Computed values

compound & space group & method & bulk modulus [GPa] & expt. \\
\hline
monoclinic CaSiO3 & C2/c, No. 15 & r²SCAN & 80 & bulk modulus = 86 GPa (single crystal, single-crystal X-ray diffraction in a diamond-anvil cell to 9.94 GPa) \\
orthorhombic MgB7 & Imma, No. 74 & r²SCAN & 190 & - \\
orthorhombic PbFe2TeO6 & Cmc21, No. 36 & r2SCAN+U & 91 & - \\
cubic Sm3Ir3O11 & Pn-3, No. 201 & r²SCAN & 167 & - \\
orthorhombic Ca2SiO4 & Pbam, No. 55 & r²SCAN & 154 & Ca2SiO4 (P21/c): bulk modulus = 103 GPa (powder) \\
rhombohedral BaSr2MnPHF4 & R3m, No. 160 & r²SCAN & 60 & - \\
tetragonal BaU2O7 & I4/mmm, No. 139 & r2SCAN+U & 62 & - \\
tetragonal Co3Ge & P4/mmm, No. 123 & r²SCAN & 191 & - \\
tetragonal Co2NiSi & I-4m2, No. 119 & r²SCAN & 217 & - \\
monoclinic Pb3CdZn2O6(OH)6 & P21/c, No. 14 & r2SCAN+rVV10 & 130 & - \\
tetragonal Mg7ZnCo8N8 & P-4m2, No. 115 & r²SCAN & 115 & - \\
hexagonal Cr2GaC & P63/mmc, No. 194 & r²SCAN & 144 & Cr2GaC (MAX phase, P63/mmc): bulk modulus = 188 GPa \\
orthorhombic Cu3ScO6 & Cmmm, No. 65 & r2SCAN+U & 191 & - \\
MgNiO(BO3) & P21/c & r2SCAN+U & 150 & - \\
monoclinic Te2S4 & C2/m, No. 12 & r2SCAN+rVV10 & 15 & - \\
trigonal CsTl3Cd6Te8 & P-3m1, No. 164 & r2SCAN+rVV10 & 28 & - \\
orthorhombic Mg3CrN4 & Pmn21, No. 31 & r²SCAN & 135 & - \\
orthorhombic Pd9Pb & Cmmm, No. 65 & r²SCAN & 166 & - \\
cubic Cu2Th2O7 & Fd-3m, No. 227 & r2SCAN+U & 167 & - \\
RbSrBr3 & Pnma & r²SCAN & 17 & - \\
orthorhombic CoNi5Si3 & Pnma, No. 62 & r²SCAN & 220 & - \\
monoclinic Sc9Ti16N30 & C2/m, No. 12 & r²SCAN & 190 & - \\
tetragonal FeMoF6 & P4122, No. 91 & r2SCAN+U & 49 & - \\
rhombohedral Cs8AuTl3In8 & R-3c, No. 167 & r2SCAN+rVV10 & 13 & - \\
tetragonal GeNbO4 & I41md, No. 109 & r²SCAN & 235 & - \\
Al2AsP & I-42d & r²SCAN & 83 & - \\
rhombohedral Ga3SbSe3 & R3m, No. 160 & r2SCAN+rVV10 & 49 & - \\
FeAsTe & Pbca & r²SCAN & 116 & - \\
tetragonal Hg3BeSe4 & I-42m, No. 121 & r2SCAN+rVV10 & 59 & - \\
hexagonal MnNbMo6S16 & P-6m2, No. 187 & r²SCAN & 42 & - \\
rhombohedral Hf3CdB4 & R-3m, No. 166 & r²SCAN & 172 & - \\
monoclinic FeNi3GaGe3 & Pm, No. 6 & GGA-PBEsol & 151 & - \\